Task: estimate the HSE06 result for the (001) face of As1 Bi1 O4 (I4₁/a, No. 88) (5.8 Å thick film).
Answer: calculated lowest direct bandgap 4.305 eV

Task: estimate the PBE0@PBE result for Mo1 S8 W3 (P6̄m2, No. 187).
Answer: calculated widest gap in the density of states around EF 2.028 eV and calculated E_LUMO − E_HOMO 2.028 eV
Experimentally, Mo0.25W0.75S2 (alloy, P63/mmc) has an optical gap of 1.9 eV (1 layer, reflectance contrast at room temperature).